DFT results

- VFeSb in F-43m: PBE isotropic shear modulus μ (Hill approximation) 59.28 GPa, Hill Young's modulus E$_H$ 158.2 GPa, elastic constant C$_{11}$ 281.4 GPa, elastic constant C$_{12}$ 98.67 GPa, elastic constant C$_{44}$ 44.06 GPa
- niningerite (MgS), -1.5% strain along the [001] axis, no transverse cell relaxation: PBEsol average nearest-neighbor distance ⟨d$_{NN}$⟩ 2.550 angstrom, shortest S–X distance (X in the first shell) 2.550 angstrom, largest S–ligand distance in the first coordination shell 2.589 angstrom
- cubic K2SiF6 in Fm-3m: PBE calculated direct band gap 7.198 eV [experimental value: optical gap 9.6 eV (powder, 7.3 K, exciton peak in synchrotron VUV luminescence excitation spectrum)]
- trigonal PtWSe$_4$ in P3m1: r²SCAN density of electronic states g(E) within roughly 0.2 eV on either side of the Fermi level 0.178 states/eV per atom